Simulation summary

formula & symmetry & system & functional & remark & result & experimental value \\
\hline
CaLaPd4Ge4 & C2/m & - & PBE & - & electronic DOS in a window of about ±0.2 eV centered on the Fermi energy 0.546 states/eV per atom & - \\
TlGaTe2 & I4/mcm & under uniaxial strain of -4.5% in the [001] direction & PBEsol & - & calculated minimum direct band gap 0.173 eV & - \\
CuInSn2O6 & Pmm2 & under uniaxial strain of -2.4% in the [001] direction & PBEsol & - & length of lattice vector a 3.446 Å; b lattice parameter 7.939 Å; cell parameter along the c axis 4.981 Å; crystallographic density Dx 6.235 g/cm3; nearest-neighbor distance averaged over all atoms 2.000 Å; minimum first-shell distance around Sn 1.951 Å & - \\
ordered CdTe0.75Se0.25 & P-43m & in the unit cell of Hg4Te3Se & revTPSS & - & calculated band gap Eg 0.72 eV & - \\
Li3SrAlTe4 & P-43m & -2% biaxial strain in the (001) plane & LDA & - & electron band mass 0.31 mₑ & - \\
Ti2CoCu & P4/mmm & - & SevenNet-0 (machine-learned potential) & - & cell volume per atom 13.7 A^3/atom & - \\
hexagonal perovskite CsMgCl3 & - & - & HSE06 & - & calculated band gap Eg 6.48 eV & band gap = 8.5 eV \\
La2Co3 & Cmce & under biaxial strain of +2% in the (001) plane & PET-OMat-S (machine-learned potential) & - & cell volume per atom 19.2 A^3/atom & unstrained La2Co3 (Cmce): volume = 19.59 Å³/atom (diffraction) \\
Sr2NCl & R-3m & under biaxial strain of -1.5% in the (0001) plane & PET-MAD-S 1.6 (machine-learned potential) & without LO-TO splitting & highest phonon wavenumber at q = 0 (without LO–TO splitting) 404 cm⁻¹ & - \\
CuAsO2 & P4mm & - & PBE & doubtful: it relaxed to a cell whose proportions differ from the given one's by over 8% & cell volume per atom 12.9 A^3/atom & - \\
ordered Hf0.5Ti0.5N & P4/mmm & under biaxial strain of -1% in the (100) plane & revPBE & - & electronic DOS in a window of about ±0.2 eV centered on the Fermi energy 0.387 states/eV per atom; mean Fermi velocity ⟨vF⟩ 7.736 10⁵ m/s & - \\
ZrGeO4 & P-4m2 & - & LDA & - & electron band mass 0.26 mₑ & - \\
ScVC2 & R-3m & under biaxial strain of +0.75% in the (0001) plane & PET-MAD-S 1.6 (machine-learned potential) & - & energy relative to the unstrained structure 1.792 meV per atom; mean in-plane stress σ∥ (positive = tensile) 3.618 GPa & - \\
Se & C2/m & at p = 6 GPa & PBE & - & cell volume per atom 21.1 A^3/atom & Se (P21/c) at ambient pressure: volume = 29.81 Å³/atom (299 K, diffraction) \\
Sn2Pb3SSe4 & Cm & - & r²SCAN & - & crystallographic density Dx 7.047 g/cm3; nearest-neighbor distance averaged over all atoms 2.865 Å; length of lattice vector a 13.56 Å; b lattice parameter 6.082 Å; cell parameter along the c axis 9.597 Å; conventional-cell β 134.1 deg & - \\
wurtzite MgTe & - & - & r²SCAN & - & calculated band gap Eg 3.22 eV & band gap = 3.49 eV (β, wurtzite, direct) \\
SnPtTe4 & P2/m & under uniaxial strain of -1% in the [010] direction & PBE+D3(BJ) & - & cell volume per atom 26.9 A^3/atom & - \\
SiP2O7 & P63/m & - & PBE & - & calculated minimum direct band gap 5.768 eV & - \\
ZrSiSe & P4/nmm & - & PBE & doubtful & elastic stiffness coefficient c44 78.69 GPa; ν (Hill average) 0.243; longitudinal wave speed cL in a polycrystal 5.580 km s⁻¹; transverse wave speed cT in a polycrystalline solid 3.251 km s⁻¹; ΘD (elastic) 404.8 K & - \\
wurtzite CdS & - & - & PBEsol & - & ΘD (elastic) 214.4 K & Debye temperature = 215 K (hexagonal) \\
Ti2ZrS6 & P-3m1 & - & PBE+D3(BJ) & - & Voigt–Reuss–Hill shear modulus 31.67 GPa; Hill Young's modulus EH 75.89 GPa; elastic stiffness coefficient c11 138.7 GPa; elastic stiffness coefficient c12 25.60 GPa; elastic stiffness coefficient c13 9.89 GPa; elastic stiffness coefficient c33 53.31 GPa & - \\
CdZn5O6 & Cm & under uniaxial strain of -1% in the [100] direction & PBE & - & maximum first-shell O–neighbour separation r_max 2.205 Å; mean transverse strain ε_trans 0.359 % & - \\
Sn3GeSi2N8 & Pm & +1.5% biaxial strain in the (100) plane, other dimensions held & PBE & - & calculated minimum direct band gap 0.888 eV & - \\
WMoSiN & Pmm2 & - & revPBE & - & cell volume per atom 13.1 A^3/atom & - \\